Q: What does revPBE give for ScGaO3 (Pm-3m)?
A: The lowest q = 0 optical phonon frequency ν_opt (minus sign if imaginary) is -214.4 1/cm.

Q: What does PET-OMAD-S (machine-learned potential) give for WSe3 (#14) (remark: without LO-TO splitting)?
A: The maximum zone-center phonon frequency (no LO-TO splitting) is 285 1/cm.

Q: What does GFN1-xTB (tight binding) give for a 2D sheet of Mo2SSe3 (+3% uniaxial strain along a shortest lattice vector, other dimensions held)?
A: The calculated VBM–CBM gap is 1.1 eV.

Q: What does LDA give for GeSi7 (#215)?
A: The lowest q = 0 optical phonon frequency ν_opt (minus sign if imaginary) is 109.0 1/cm.

Q: What does PBEsol give for Ba2AlTaO6 (P4/mmm) (+1% biaxial strain in the (001) plane) (remark: doubtful)?
A: The me* is 0.41 m_0.

Q: What does MACE-MPA-0 (machine-learned potential) give for NiIrHf2 (#123)?
A: The C44 is 49.65 GPa, the Poisson's ratio νH in the Hill approximation is 0.415, the polycrystalline longitudinal sound velocity is 3.655 km s⁻¹, the vt (polycrystal) is 1.394 km s⁻¹ and the elastic Debye temperature θD is 183.3 K.

Task: estimate the MACE-MPA-0+D3(BJ) (machine-learned potential) result for AlYO3 (#62).
Answer: average volume per atom 10 Å^3/atom
As measured, AlYO3 (P63/mmc) has a volume of 12.34 Å³/atom (diffraction).

Q: What does PBE give for a 2D sheet of SnTiZrSe6 (+2.4% biaxial strain in its plane)?
A: The ionisation energy is 5.9 eV.